DFT results

[HSE06@PBE] GeHf5N8 [Pm]: calculated VBM–CBM gap = 2.42 eV
[r2SCAN] Zn2SSe [Pmn21]: atomic volume = 21.1 A^3/atom
[PET-OMat-S (machine-learned potential)] AlInCu2Fe2 [P-6m2]: VRH shear modulus G = 37.37 GPa, Hill-averaged Young's modulus = 100.8 GPa, elastic constant C11 = 179.4 GPa, elastic constant C12 = 124.8 GPa, elastic constant C13 = 46.45 GPa, elastic constant C33 = 208.3 GPa
[mBJ] Bi2AlFeO6 [R3] (remark: not the ground state): net spin moment = 0.50 μB per atom
[PW91] CuAu2In3 [P3m1] (remark: doubtful): density of states within about 0.2 eV of the Fermi energy = 0.367 states/eV per atom
[PBEsol] BaFe2P2 [I4/mmm]: atomic volume = 17.2 A^3/atom; vs experimental value: volume 18.35 Å³/atom (diffraction)
[LDA] SnHf3O8 [I-42m]: hole eff. mass (directional harmonic avg.) = 1.439 mₑ
[HSE06@PBE] BiSbS3, atomically thin sheet: calculated direct band gap = 2.248 eV